Computed values

vdW-DF3-opt1 run on CsNaSe in P-6m2 finished: V/N = 34.6 Å3/atom; vs observed: CsNaSe (P4/nmm): volume 33.56 Å³/atom (diffraction)
DFT (LDA) run on CsGeFBr2 in P2_1/m finished: V/N = 26.9 Å3/atom
optB88-vdW run on ScTaP2 in R-3m finished: V/N = 17.2 Å3/atom
PET-MAD-S 1.6 (machine-learned potential) run on GaAl4AsSb4 in R3m, under biaxial strain of -1.5% in the (0001) plane finished: V/N = 27.6 Å3/atom
optB86b-vdW run on Al2C in P-3m1 finished: V/N = 14.2 Å3/atom
r²SCAN+rVV10 run on MgCoGe in P4/nmm, -0.75% biaxial strain in the (001) plane finished: V/N = 14.9 Å3/atom
HSE03+SOC run on SrPdAs in P6_3/mmc finished: V/N = 23.8 Å3/atom
MACE-MPA-0 (machine-learned potential) run on KNaS in P6_3/mmc finished: V/N = 26.4 Å3/atom
DFT (LDA) run on AlInSbBi in Pmm2 finished: V/N = 32.6 Å3/atom
AM05 run on LiYSe2 in I4_1/amd finished: V/N = 22.6 Å3/atom
DFT-PBEsol run on Sr2IrCd in Cm, under biaxial strain of +0.75% in the (001) plane finished: V/N = 34.4 Å3/atom
PET-MAD-S 1.6 (machine-learned potential) run on PbGe3Te8 in P422 finished: V/N = 29.5 Å3/atom
DFT-PBEsol run on PdNiGe in P4/nmm finished: V/N = 13.3 Å3/atom
EAM (force field) run on TaTiW8 in P-1 finished: V/N = 16.2 Å3/atom
SevenNet-l3i5 (machine-learned potential) run on disodium telluride in P4/nmm finished: V/N = 30.4 Å3/atom; vs observed: Na2Te (Fm-3m): volume 32.60 Å³/atom (diffraction)
PET-MAD-S 1.6 (machine-learned potential) run on Hf2InN in P6_3/mmc, under biaxial strain of +1% in the (11-20) plane finished: V/N = 17.1 Å3/atom
r²SCAN+D3(BJ) run on zinc-blende ZnSe in F-43m, at 2 GPa finished: V/N = 21.8 Å3/atom; vs observed: ZnSe (F-43m) at ambient pressure: volume 22.76 Å³/atom (diffraction)
DFT (r2SCAN) run on Sr4SSe3 in R-3m finished: V/N = 30.0 Å3/atom
PET-OMat-S (machine-learned potential) run on Sr2MnPbTe4 in P2/m finished: V/N = 34.1 Å3/atom
DFT-PBEsol run on chalcopyrite copper indium selenide, -0.8% [110] uniaxial strain finished: V/N = 24.0 Å3/atom; vs observed: unstrained CuInSe2 (I-42d): volume 24.29 Å³/atom (diffraction)
DFT (r2SCAN) run on V2Nb2MoWP6 in R3 finished: V/N = 14.6 Å3/atom
SevenNet-0 (machine-learned potential) run on gallium orthoniobate in F-43m finished: V/N = 26.0 Å3/atom; vs observed: GaNbO4 (C2): volume 12.59 Å³/atom (diffraction)
hybrid DFT (HSE06) run on RbCa3ZnPAs2 in Pmm2 finished: V/N = 31.6 Å3/atom
DFT (r2SCAN) run on ScCu2Ga3 in P6/mmm finished: V/N = 15.3 Å3/atom
DFT-PBEsol run on TlIn4I4Br in Immm finished: V/N = 38.5 Å3/atom
r²SCAN+rVV10 run on L12 FePd3, at p = 5 GPa finished: V/N = 13.9 Å3/atom
vdW-DF3-opt2 run on CsScS2 in P6_3/mmc finished: V/N = 25.2 Å3/atom
PBEsol+D3(BJ) run on MgHg3S2Te2 in R3m, +1% biaxial strain in the (0001) plane finished: V/N = 28.8 Å3/atom
DFT (r2SCAN) run on Hg2Zn3S2Se3 in R3m finished: V/N = 24.0 Å3/atom
optB86b-vdW run on HfRh2Cu in Fm-3m finished: V/N = 14.8 Å3/atom
PET-OMAD-S (machine-learned potential) run on Al4N3P in Pm finished: V/N = 12.5 Å3/atom
DFT-PBEsol run on K5AuI4 in C2/m finished: V/N = 41.7 Å3/atom